Simulation summary

## Rb2AgRhI6 in Fm-3m
HSE06 hybrid DFT results
calculated minimum direct band gap: 0.62 eV

## orthorhombic TaLaO₄
HSE06 hybrid DFT results
calculated minimum direct band gap: 5.02 eV

## RbCu2I3 in Cmcm
HSE06 hybrid DFT results
calculated minimum direct band gap: 3.60 eV

## MoTl₂O₄ in Fddd, no. 70
HSE06 hybrid DFT results
calculated minimum direct band gap: 3.90 eV

## CuAu3S2 in R-3m
HSE06 hybrid DFT results
calculated minimum direct band gap: 2.70 eV
calculated E_g^SOC: 2.26 eV

## Ge7Si in P-43m
HSE06 hybrid DFT results
calculated minimum direct band gap: 1.12 eV

## KNa(NO2)2 in C2/m
HSE06 hybrid DFT results
calculated minimum direct band gap: 4.61 eV

## TlReO4 in I41/a
HSE06+D3 results
calculated minimum direct band gap: 4.59 eV
ρ: 6.58 g/cm^3
lab value: TlReO4 (phase not stated): density = 6.89 g/cm³

## BiMnTe2I in R3m
HSE06 hybrid DFT results
calculated minimum direct band gap: 1.91 eV

## cubic spinel Zn2GeO4 in Fd-3m
HSE06 hybrid DFT results
calculated minimum direct band gap: 3.47 eV
lab value: Zn2GeO4 (R-3): band gap = 4.4 eV (powder, diffuse reflectance)

## Pb₂CaF₆ in I4/mmm, no. 139
HSE06 hybrid DFT results
calculated minimum direct band gap: 6.09 eV

## Pb4HgTe5 in P3m1
r²SCAN+rVV10 results
calculated minimum direct band gap: 0.83 eV

## MoHgO₄ in C2/c, no. 15
HSE06 hybrid DFT results
calculated minimum direct band gap: 3.84 eV
calculated E_g^SOC: 3.53 eV

## cubic perovskite TaNaO₃
r2SCAN meta-GGA results
calculated minimum direct band gap: 3.57 eV
lab value: TaNaO3 (perovskite, Pnma): band gap = 3.96 eV

## ScAgSe₂ in R3m, no. 160
r2SCAN meta-GGA results
calculated minimum direct band gap: 1.85 eV

## OsTeS in Pmn2₁, no. 31
HSE06 hybrid DFT results
calculated minimum direct band gap: 1.56 eV

## Sr2NbN3 in Cmc21
HSE06 hybrid DFT results
calculated minimum direct band gap: 3.55 eV

## MgAgCl₃ in Cmcm, no. 63
r2SCAN meta-GGA results
calculated minimum direct band gap: 3.65 eV

## Bi₂BaSb₂O₉ in I4/mmm, no. 139
HSE06 hybrid DFT results
calculated minimum direct band gap: 2.39 eV

## CsK2OI in P4/mmm
r²SCAN+rVV10 results
calculated minimum direct band gap: 0.84 eV

## GaLiGe₂O₆ in R3, no. 146
HSE06 hybrid DFT results
calculated minimum direct band gap: 5.18 eV
ρ: 5.68 g/cm^3
formation energy ΔE_cp relative to the most competing phases: 56 meV/atom

## InCuSi₂As₄ in I4̄, no. 82
HSE06 hybrid DFT results
calculated minimum direct band gap: 1.38 eV

## CdMg₃Sr₂As₄ in P3m1, no. 156
HSE06 hybrid DFT results
calculated minimum direct band gap: 1.70 eV

## LiGe₂N₃ in Cmc2₁, no. 36
HSE06 hybrid DFT results
calculated minimum direct band gap: 4.43 eV
ρ: 4.88 g/cm^3
formation energy ΔE_cp relative to the most competing phases: -128 meV/atom
lab value: band gap = 4.16 eV

## CuTe₂Br in P2₁/c, no. 14
HSE06+D3 results
calculated minimum direct band gap: 1.55 eV
ρ: 6.17 g/cm^3
formation energy ΔE_cp relative to the most competing phases: -28 meV/atom
lab value: optical gap = 1.2 eV (single crystal, 298 K, spectral reflectance)

## Ca₂BCF₃ in Pcca, no. 54
HSE06 hybrid DFT results
calculated minimum direct band gap: 1.75 eV

## α-Hg₃S₂Cl₂
HSE06 hybrid DFT results
calculated minimum direct band gap: 3.10 eV
ρ: 6.45 g/cm^3
formation energy ΔE_cp relative to the most competing phases: -51 meV/atom
lab value: optical gap = 3.2 eV, density = 6.845 g/cm³ (corderoite, calculated from X-ray cell)

## WLi₂O₄-IV in C2/c, no. 15
HSE06 hybrid DFT results
calculated minimum direct band gap: 5.36 eV

## beta-ZrNBr
HSE06 hybrid DFT results
calculated minimum direct band gap: 3.05 eV

## RhGaO₃ in P6₃/mmc, no. 194
r2SCAN meta-GGA results
calculated minimum direct band gap: 2.08 eV

## TaHfYO₆ in Pc, no. 7
HSE06 hybrid DFT results
calculated minimum direct band gap: 4.99 eV
calculated E_g^SOC: 4.96 eV
ρ: 8.35 g/cm^3
formation energy ΔE_cp relative to the most competing phases: 62 meV/atom

## CdNaSb in Pnma, no. 62
HSE06 hybrid DFT results
calculated minimum direct band gap: 0.63 eV